Simulation summary

Compound; Symmetry; Case; experiment; Theory; Remark; Largest spin moment on one atom [μB]
CdMnS2(11-20) surface; R3m; d_slab = 6.1 Å; -; PBE; not the ground state; 4.283
ordered Zr0.5Ti0.5FeH(010) surface; Amm2; d_slab = 6.0 Å; -; PBE; doubtful; 1.994
PrYH6; P4/mmm; -; -; PBEsol; -; 2.027
MnMoO4(001) surface; P2/c; d_slab = 4.7 Å; -; PBE; not the ground state; 3.800
Eu2Cl3F; Pn-3m; -; -; PBE; -; 6.830
defect chalcopyrite HgGa2Se4; I-4; neutral antisite selenium on the gallium sublattice (site 2 of 2), 35 atoms per supercell; -; HSE06@PBE; doubtful: the result may have an error that comes from the set-up or the analysis; 0.184
NaCrSe2; -; (11-20) film, about 8 Å thick (on the ordered crystal's own axes), with Cu for the outermost Na; -; PBEsol+U; -; 3.598
CePdBi; F-43m; -; -; PBE; -; 0.909
ordered Ga0.5Al0.5N; P3m1; neutral aluminum-site vacancy, 36 atoms per supercell; -; PBE; -; 0.665
brucite-type H2FeO2; -; -; ordered moment 3.5 μB (for Fe, 10 K, neutron powder diffraction); HSE06; -; 3.509
Fe4TeSeO12; Cmmm; -; -; HSEsol; -; 0.889
ZnCr2O4; I41/amd; -; -; r2SCAN; -; 2.406
TiCrCl6; C2; 2D slab, 2-layer-thick film; -; rev-vdW-DF2; -; 2.988
Ge2SiN4; I-42d; neutral silicon-site vacancy, 28 atoms per supercell; -; r2SCAN; doubtful; 0.562
MnPtSe2S2; -; 2D slab; -; PBE+U; -; 3.524
MnNiCl2Br2; C2/m; 2D slab, 2-layer-thick film; -; r²SCAN+rVV10; -; 4.441